crystal; space group; case; functional; volume [Å³/atom]; expt.
SnSi5; I-4m2, No. 119; -; PET-OMAD-S (machine-learned potential); 22.1; -
GeC; Iba2, No. 45; -; PBEsol; 11.4; -
FeSi-type RhSn; -; -; PET-OMAD-S (machine-learned potential); 16.8; volume = 16.90 Å³/atom (diffraction)
BiAsSe3; R3m; at 1 GPa; HSE06+D3(BJ); 23.8; -
SrMg2Si2; I4/mmm, No. 139; -; PBEsol; 22.1; -
ordered Sr0.5Ca0.5Si2; P-3m1, No. 164; -; LDA; 21.2; -
Ti2N; P-3m1, No. 164; -; WC; 12.1; Ti2N (I41/amd): volume = 12.58 Å³/atom (diffraction)
InCuOS; R-3m, No. 166; -; MACE-MPA-0 (machine-learned potential); 15.1; -